Calculated properties

| compound | space group | case | method | remark | result | lab value |
|---|---|---|---|---|---|---|
| triple perovskite Ba3CoNb2O9 | - | - | r²SCAN | the magnetic order is undecided | net spin moment 0.00 μB/atom | saturation moment per atom = 0.14 μB (powder, in a saturating field, 0.64 K, high-field VSM) |
| Sb4O5I2 | P21/c | - | r2SCAN+D4 | - | volumetric mass density 5.47 g/cm³; E_compound − E_competing phases 6 meV atom⁻¹ | - |
| GaCrTeO6 | P42nm | temperature: 300, mass of: Cr, mass: 103.0 | Boltzmann equation in r2SCAN+U, with Cr's mass set to 103 | - | r2SCAN+U BTE mode-averaged phonon linewidth normalized by frequency at 300 K with mass substitution on one element 0.79 %; off-diagonal fraction of the phonon thermal conductivity at 300 K in an r2SCAN+U BTE calculation with the mass of one atomic species changed 1.24 %; 4ph share of the total scattering rate of heat-carrying phonons at 300 K (r2SCAN+U phonon BTE, mass substitution on one element) 3.1 %; mean free path above which phonons carry half of the heat at 300 K (Boltzmann transport equation, r²SCAN+U, altered mass for one element) 81.8 nm | - |
| ordered Mg0.8Cd0.2S | I-4m2 | - | HSE | - | net spin moment 0.00 μB/atom | - |
| In2TeS4 | I4/m | - | r2SCAN+rVV10 | - | κph,a (300 K, r2SCAN BTE) 3.97 W/(m·K); lattice thermal conductivity along the b axis at 300 K (BTE, r2SCAN) 3.97 W/(m·K); c-axis lattice thermal conductivity at 300 K from the Boltzmann transport equation with r2SCAN 4.54 W/(m·K); mean free path above which phonons carry half of the heat at 300 K (Boltzmann transport, r²SCAN) 49.6 nm; κL (avg., isotopically pure, 300 K, r2SCAN-BTE) 4.18 W/(m·K); τ_4ph⁻¹/τ_tot⁻¹ for heat-carrying modes (r2SCAN-BTE, T = 300 K) 9.6 % | - |
| Os2NbGa(331) surface | Fm-3m | - | r²SCAN | - | surface energy per unit area 2.88 J m⁻² | - |
| Ir5In2Sn5 | I4mm | - | linear response in r2SCAN | - | electron-phonon coupling strength 0.44 | - |
| Sr2GdBiO6(11-3) surface | P21/c | - | r²SCAN | - | surface energy per unit area 1.15 J m⁻² | - |
| Ho2O2(SO4) | C2/c | - | HSE | - | HSE06 lattice thermal conductivity in the a direction at 300 K from the phonon BTE 1.94 W/(m·K); HSE06 phonon thermal conductivity in the b direction at 300 K from Boltzmann transport theory 4.31 W/(m·K); lattice thermal cond. κ_latt ∥ c (T = 300 K, HSE06, Boltzmann eq.) 3.71 W/(m·K); cutoff MFP giving half of the total lattice thermal conductivity at 300 K by the BTE with the HSE06 hybrid functional 7.5 nm; mean phonon thermal conductivity κph at 300 K for isotopically pure material (Boltzmann transport, HSE06) 3.28 W/(m·K); four-phonon scattering fraction for heat-carrying phonons at 300 K (BTE, HSE06) 10.4 % | - |
| chalcopyrite BeSiAs2 | I-42d | - | r²SCAN | - | κph,a (300 K, r2SCAN BTE) 123.64 W/(m·K); lattice thermal conductivity along the b axis at 300 K (BTE, r2SCAN) 123.64 W/(m·K); c-axis lattice thermal conductivity at 300 K from the Boltzmann transport equation with r2SCAN 124.73 W/(m·K); mean free path above which phonons carry half of the heat at 300 K (Boltzmann transport, r²SCAN) 381.0 nm; κL (avg., isotopically pure, 300 K, r2SCAN-BTE) 125.20 W/(m·K); τ_4ph⁻¹/τ_tot⁻¹ for heat-carrying modes (r2SCAN-BTE, T = 300 K) 13.9 % | - |
| Cs2Ti4O9 | C2/m | - | r²SCAN | - | shear modulus μ 29 GPa; Young's modulus 77 GPa | - |
| ZrGe2O6 | P-31m | - | r2SCAN+rVV10 | - | net spin moment 0.00 μB/atom | - |
| TaNiB2(001) surface | Pnma | spin-unpolarized | r²SCAN | - | work function Φ 4.86 eV | - |
| pyrochlore-type La2Zr2O7 | - | - | r2SCANh | - | computed energy band gap 5.45 eV | - |
| CaRuGe | P4/nmm | - | r²SCAN | - | volumetric mass density 5.74 g/cm³; E_compound − E_competing phases -46 meV atom⁻¹; cohesive energy 4.69 eV/atom; DOS at the Fermi level 0.33 per eV per atom | - |
| K4CdAs2 | R-3m | - | HSE06+D3 | - | V/N 36.0 Å³/atom | volume = 38.42 Å³/atom (diffraction) |
| NdFe2Al | Pmma | - | r2SCAN+rVV10 | - | B0 85 GPa | - |
| Sr6N3ClF2 | P-3m1 | - | r²SCAN | - | computed energy band gap 2.02 eV | - |
| TaNi4Al3 | R-3m | - | r²SCAN | - | B0 188 GPa | - |
| NiTeO4 | P21/c | - | HSE | - | computed energy band gap 2.56 eV | - |
| CsGeTaS5 | P-1 | - | r2SCAN+rVV10 | - | B0 23 GPa | - |
| Sc5Se6 | C2/m | - | r²SCAN | - | bulk resistivity at room temperature 36.5 μΩ-cm | - |
| NiSb2O4 | P42/mbc | - | Boltzmann equation in r2SCAN+U | without scattering by spins | κL,max/κL,min (r2SCAN+U, 300 K) 1.43; lowest directional κL at 300 K (r²SCAN+U) 2.87 W/(m·K); average lattice thermal conductivity at 300 K from the Boltzmann transport equation with r2SCAN+U 3.29 W/(m·K) | - |
| CdGa4As4Se(11-20) surface | R3m | - | r²SCAN | - | surface energy per unit area 0.60 J m⁻² | - |